Computed values

* Li<sub>2</sub>Ca<sub>2</sub>Pd<sub>2</sub>H in P-4m2: DFT-r2SCAN volume 18 Å³ per atom
* La<sub>2</sub>O(O<sub>2</sub>)<sub>2</sub> in C2/c: DFT-r2SCAN energy of formation -2.6 eV per atom
* NbPd<sub>3</sub>Te in Pmmm: DFT-r2SCAN net moment 0.0 μB per atom
* Sr<sub>3</sub>Sc<sub>2</sub>N<sub>4</sub> in C2/c: DFT-r2SCAN volume 18 Å³ per atom
* Na<sub>2</sub>NbSbO<sub>6</sub> in P2<sub>1</sub>/c: DFT-HSE06 calculated least direct gap 4.34 eV, calculated band gap with spin-orbit coupling 4.33 eV
* K<sub>2</sub>BaGe<sub>4</sub>B<sub>14</sub>N<sub>14</sub> in P1: DFT-r2SCAN volume 15 Å³ per atom
* Zr<sub>6</sub>CN<sub>3</sub> in R3, (2-1-16) surface: DFT-r2SCAN surface energy 2.1 J/m²
* (H3O)8CuSn4Cl23·32H2O in P1: DFT-HSE06 calculated band gap 2.8 eV
* rutile ZnF2 in P42/mnm: G₀W₀@r²SCAN calculated band gap by G0W0 8.02 eV [expt.: band gap 7.0 eV]
* niobium mononitride in P-62m: DFT-r2SCAN energy of formation -1.3 eV per atom [expt.: NbN (phase not stated): formation enthalpy -59 kcal/mol (298 K)]
* Ca<sub>2</sub>Mn<sub>2</sub>N<sub>3</sub> in C2/m: DFT-r2SCAN net moment 0.0 μB per atom
* Zn<sub>8</sub>Ga<sub>2</sub>O<sub>11</sub> in P-3m1: DFT-r2SCAN energy of formation -1.6 eV per atom
* NbVN<sub>3</sub> in Cmcm, (011) surface: DFT-r2SCAN work function 4.9 eV
* molybdenum ditelluride in R32: r²SCAN+D4 volume 27 Å³ per atom [expt.: MoTe2 (P63/mmc): volume 24.96 Å³/atom (diffraction)]
* NiAl2S3 in Cmc21: DFT-r2SCAN shear modulus 37 GPa, Young's modulus 99 GPa
* olivine-type cadmium orthogermanate in Pnma: DFT-r2SCAN volume 14 Å³ per atom [expt.: volume 13.54 Å³/atom (diffraction)]
* B<sub>3</sub>C<sub>26</sub>N<sub>3</sub> in R3m: r²SCAN+D4 density 2.27 g/cm³, energy above competing phases 113 meV/atom
* ordered BaGe<sub>1.5</sub>Si<sub>0.5</sub> in Pnma: r²SCAN+rVV10 energy of formation -0.6 eV per atom
* Ni<sub>2</sub>Th<sub>7</sub>O<sub>12</sub> in I4/mmm: DFT-r2SCAN volume 15 Å³ per atom
* BaMgC in P4/nmm: DFT-r2SCAN shear modulus 13 GPa, Young's modulus 33 GPa
* PbCdBr4 in P2/c: r²SCAN+rVV10 bulk modulus 27 GPa
* Sr8Sb5Br in I-4: DFT-HSE06 calculated least direct gap 1.57 eV
* CoVO<sub>4</sub> in Cc: r²SCAN+U density 5.16 g/cm³
* SrSc<sub>2</sub>Sn<sub>2</sub>Se in Pmmn: r²SCAN+rVV10 net moment 0.0 μB per atom
* Sc<sub>2</sub>TiO<sub>5</sub> in C2/c: DFT-r2SCAN electronic permittivity 4.97, lowest optical vibration at Γ -96 cm⁻¹, highest vibration at Γ, with the longitudinal shift 811 cm⁻¹
* half-Heusler NbIrGe, (110) surface: DFT-r2SCAN surface energy 2.5 J/m²
* GaNbSi<sub>22</sub>O<sub>48</sub> in C2: G0W0 with the Bethe-Salpeter equation (from r²SCAN) calculated optical gap by G0W0 and the Bethe-Salpeter equation 6.01 eV, calculated binding energy of the exciton that the optical gap counts 1.02 eV
* LiTaO<sub>2</sub> in R3m: DFT-PBEsol calculated least direct gap 1.96 eV
* Sr<sub>2</sub>ThSi<sub>4</sub>O<sub>12</sub> in P4/nbm: DFT-r2SCAN bulk modulus 128 GPa
* Li2In in P-3m1: DFT-r2SCAN density 3.79 g/cm³, energy above competing phases 25 meV/atom, cohesive energy 2.18 eV/atom, states at Fermi level 0.20 per eV per atom
* Y<sub>2</sub>CdGa<sub>3</sub>Ge in P-3m1, (01-15) surface: DFT-PBEsol surface energy 1.0 J/m²
* CuW2N3 in P-6m2: DFT-r2SCAN volume 11 Å³ per atom